BaCsP (P4/nmm) was studied in r2SCAN+rVV10, where its volume equals 41.7 Å³/atom. Within hybrid DFT (HSE06), Ge₂O₃ (R-3c) is found to have a volume of 17.2 Å³/atom. Within DFT (r2SCAN), Mo₃HfO₈ (P6₃mc) is found to have a volume of 12.0 Å³/atom. W₂V₂NaKO₁₂ (Pc) was studied in DFT (r2SCAN), where its volume equals 14.8 Å³/atom. Within DFT (r2SCAN), trisodium phosphate (Na₃PO₄) (Pmn2₁) is found to have a volume of 13.6 Å³/atom. Within HSE06+D3, wurtzite zinc telluride (P6₃mc) is found to have a volume of 27.6 Å³/atom. As measured, it has a volume of 27.59 Å³/atom (diffraction). Be₄BC (P4/mmm) was studied in DFT (r2SCAN), where its volume equals 7.3 Å³/atom. Within hybrid DFT (HSE06), Li₅B₃C₁₁F₂ (P3) is found to have a volume of 12.2 Å³/atom.